crystal & symmetry & case & method & result & experiment \\
\hline
Zr2SiN & P63/mmc, no. 194 & - & PBEsol & total magnetic moment per atom 0.00 μB/atom & - \\
NaBaPtH5 & Imm2, no. 44 & - & PBEsol & E_form -0.51 eV atom⁻¹ & - \\
BPS4 & I222, no. 23 & - & HSE06+D3 & computed electronic band gap 3.03 eV & BPS4 (alloy, Ibam): band gap = 3.3 eV (UV-vis-NIR spectroscopy) \\
SrMn2Sb2 & P-3m1 & - & HSE06 & computed electronic band gap 0.87 eV & - \\
KZnAs & P63/mmc, no. 194 & temperature: 300 & Boltzmann equation in PET-MAD, on a structure that the potential relaxed and DFT didn't & direction-averaged lattice thermal conductivity at 300 K from the phonon BTE with a machine-learning interatomic potential 4.75 W/m-K; lattice contribution to the thermal conductivity at 300 K, maximum over all directions (Boltzmann transport, machine-learnt potential) 6.33 W/m-K; κL along the lowest-κ direction at 300 K (MLIP, BTE) 1.60 W/m-K; max/min LTC anisotropy at 300 K (MLIP-BTE) 3.95; directionally averaged lattice thermal conductivity κL of the isotopically pure crystal at 300 K from the phonon BTE with an ML potential 4.85 W/m-K; average phonon linewidth as a percentage of frequency at 300 K from a BTE calculation with a machine learning potential (MLP) 1.5 % & - \\
InGa3O6 & Cm, no. 8 & - & r2SCAN+rVV10 & mass per unit volume 6.18 g/cm³; ΔE vs. competing phases 28 meV per atom; crystal binding energy relative to isolated atoms 4.95 eV atom⁻¹ & - \\
inverse spinel Mg2SnO4 & Imma, no. 74 & - & r²SCAN & splitting between the top two valence bands at the VBM 0.04 eV; minimum energy separation to the next conduction band for states near the CBM 2.38 eV; minimum splitting between the top two valence bands near the VBM 0.00 eV; abs(Ec↑ − Ec↓) 0.00 eV; energy separation between the VBM and the opposite-spin valence band edge 0.00 eV & - \\
LiZnVS4 & I-4 & - & r2SCAN+rVV10 & mass per unit volume 2.76 g/cm³; ΔE vs. competing phases 121 meV per atom; crystal binding energy relative to isolated atoms 3.88 eV atom⁻¹ & - \\